Calculated properties

Task: estimate the PET-MAD-S 1.6+D3(BJ) (machine-learned potential) result for MgSnO2 (magnesium tin oxide) [No. 74] (at 8 GPa).
Answer: V/N 14 Å³ per atom

Q: What does PBEsol give for ordered Mg0.75Zn0.25S0.75Se0.25 [No. 25] (biaxially strained by -3% in the (001) plane, cell otherwise fixed)?
A: The softest optical mode frequency at q = 0 (negative if unstable) is 46.23 1/cm, the average high-frequency dielectric constant is 4.752 and the mean long-wavelength refractive index is 2.180.

In experiments on LiGa (Fd-3m), the volume is 14.54 Å³/atom (diffraction).
Q: What does PBEsol give for LiGa [Fd-3m] (remark: doubtful)?
A: The V/N is 15 Å³ per atom.

Task: estimate the GLLB-SC result for BeCdNCl [P3m1] (remark: doubtful).
Answer: directionally averaged hole effective mass (harmonic mean) 0.615 m_e

Task: estimate the SCAN result for HfNbIr2O8 [C2/m].
Answer: DOS near EF (about ±0.4 eV) 0.271 states/eV per atom

Task: estimate the PBEsol result for L12 TiCo3 [Pm-3m].
Answer: net magnetization 0.6 μB/atom

Task: estimate the PBEsol result for Mn2NiS2Se [P3m1] (+2% biaxial strain in the (11-20) plane).
Answer: cell length a 3.528 Å, unit-cell parameter c 8.729 Å, density 5.615 g cm⁻³, nearest-neighbor distance averaged over all atoms 2.382 Å, shortest bond length from Ni to its first coordination sphere 2.228 Å and longest Ni–neighbour distance in the first coordination sphere 2.270 Å

Q: What does WC give for a sheet of GeS?
A: The electron effective mass is 0.17 m_e.

Q: What does PBEsol give for Sr2TiCrO6 [P4/mmm] (on the lattice of Sr2ZrCrO6)?
A: The net magnetization is 0.2 μB/atom.

Q: What does PBE0@PBE give for LaLuAl2O6 [R32] (+3% biaxial strain in the (0001) plane)?
A: The calculated minimum direct band gap is 7.106 eV.

In the lab, unstrained CuInO2 (R-3m) shows a volume of 13.60 Å³/atom (diffraction).
Task: estimate the revPBE result for 3R-CuInO2 ((0001)-plane biaxial strain: +2%).
Answer: V/N 15 Å³ per atom

Task: estimate the optB88-vdW result for TaPtSe4 (tantalum platinum selenide) [No. 15] (ε = +1.5% along [010], all other strain components zero).
Answer: DOS near EF (about ±0.4 eV) 0.503 states/eV per atom

Q: What does PBEsol give for Sc2V2PtCu [P4/mmm] (at 4 GPa)?
A: The DOS near EF (about ±0.2 eV) is 0.905 states/eV per atom.

Q: What does PBEsol give for Ga5AlAs6 (gallium aluminum arsenide) [No. 156]?
A: The electron effective mass is 0.04 m_e.

Task: estimate the TPSS result for ordered Ta0.5Nb0.5O2 [No. 65].
Answer: DOS near EF (about ±0.2 eV) 0.472 states/eV per atom

Experiment gives unstrained GaP (F-43m) a static permittivity of 10.7 (table mostly at 300 K).
Task: estimate the PBE+D3(BJ) result for GaP (gallium phosphide) (fixed GaAs cell) (remark: doubtful).
Answer: static dielectric constant κ 15

Task: estimate the LDA result for PbCuO2 (lead copper oxide) [No. 123].
Answer: density 9.692 g cm⁻³, nearest-neighbor distance averaged over all atoms 2.103 Å, cell length a 3.878 Å, unit-cell parameter c 3.449 Å and average of the 8 shortest interatomic distances from the Pb site 2.595 Å

As measured, H3 In1 O3 (cubic, Im-3) has a band gap of 4.99 eV (powder, UV-vis diffuse reflectance).
Task: estimate the PBE+D3(BJ) result for H3 In1 O3 [No. 14].
Answer: calculated minimum direct band gap 3.065 eV

Task: estimate the LDA result for Hg2 Se1 Sn1 Te2 [No. 156].
Answer: DOS near EF (about ±0.2 eV) 0.275 states/eV per atom

Measurements on MnO (cubic, Fm-3m) find a density of 5.37 g/cm³ (298 K).
Q: What does PBE give for MnO [P42/mmc] (remark: not the ground state)?
A: The density is 5.083 g cm⁻³, the nearest-neighbor distance averaged over all atoms is 1.974 Å, the cell length a is 3.014 Å, the unit-cell parameter c is 5.103 Å and the average of the 4 shortest interatomic distances from the Mn site is 1.974 Å.

Task: estimate the PBE+D3(BJ) result for Ru2Cl5Br [Amm2] (+1.5% biaxial strain in the (001) plane).
Answer: cell length a 5.739 Å, length of lattice vector b 10.69 Å, unit-cell parameter c 6.147 Å, density 4.046 g cm⁻³, nearest-neighbor distance averaged over all atoms 2.377 Å and shortest bond length from Br to its first coordination sphere 2.484 Å

Task: estimate the PBE result for Zn3S2Te [P3m1].
Answer: E_f -0.6 eV/atom

Task: estimate the PBEsol result for ScVZn2 intermetallic [No. 123] (without spin polarization).
Answer: DOS near EF (about ±0.4 eV) 0.932 states/eV per atom and total energy referenced to the ferromagnetically initialised calculation 13.80 meV per V atom

Q: What does r2SCAN give for a nanosheet of ordered PtS0.5Se1.5 (ε_biax = +2% in plane) (remark: doubtful)?
A: The EA is 4.4 eV.